First-principles data

crystal	symmetry	system	functional	remark	magnetization M [μB/atom]	experiment
trigonal SrVZnF6	P312	(11-20) slab, film thickness 10.8 Å	HISS	-	0.33	-
tetragonal Ru2CoAl2	I4/mmm	(001) slab, film thickness 14.0 Å	PBEsol	-	0.53	-
M'-type GdTaO4	-	-	r²SCAN	-	1.17	GdTaO4 (C2/c): saturation moment per atom = 1.147 μB (powder, saturating magnetisation at 2 K and 9 T)
monoclinic Mg2VI6	C2/m	-	EV93	-	0.33	-
orthorhombic Ti5NbZn6	Immm	-	PBEsol	doubtful	0.07	-
tetragonal Ta2RuRhCo2Al2	P-4m2	-	r²SCAN	-	0.38	-
hexagonal GdPdAl	-	(10-10) slab, film thickness 18.5 Å	PBEsol	-	2.40	-
FeNi6Al	P4/mmm	-	r²SCAN	-	0.77	-
tetragonal Co3Pt2Al	P4/mmm	-	PBEsol	-	0.69	-
FeCoPt4Ni4	P4mm	(110) surface, 7.5 Å film	HSE06	-	1.14	-
trigonal CsMnVCl6	P312	(11-20) slab, film thickness 6.3 Å	WC	-	0.78	-
tetragonal Mn3Co4Ga	I4/mmm	(100) slab, film thickness 9.9 Å	r²SCAN	-	1.87	-
tetragonal Fe4Pt5	I4/mmm	-	MS1	-	1.63	-
GdOs2Si2	I4/mmm	-	PBEsol+SOC	-	1.40	-
WCr2	-	(001)-oriented film, ~13 Å thick	MS1	doubtful	0.48	-
MnFeAl2	-	(110)-oriented film, thickness ~8 Å, Ru replacing the outermost Fe atoms	BEEF-vdW	-	0.88	-
MgV2Cl6	C2/m	sheet, 1 layer	LDA	not the ground state	0.67	-
cubic RhNiCuZn	F-43m	(110) slab, film thickness 6.1 Å	LDA	-	0.13	-
NpAsS	P4/nmm	(100) surface, 3.8 Å film	SOGGA	-	1.29	-
Fe5PtPdNi3	Amm2	(010) surface, 7.2 Å film	PBEsol	-	1.70	-
tetragonal Ni7Al	I4/mmm	-	PBEsol	-	0.33	-
tetragonal FePd2Cu	I4/mmm	-	HISS	doubtful: the cells may be in different spin or electronic states, so their differences needn't come from the stated change	1.04	-
tetragonal NiCu3	P4/mmm	(110) slab, film thickness 3.5 Å	r2SCAN+SOC	-	0.16	-
rhombohedral CrNbCN	R3m	(11-20) slab, film thickness 7.6 Å	HSE12s	-	0.52	-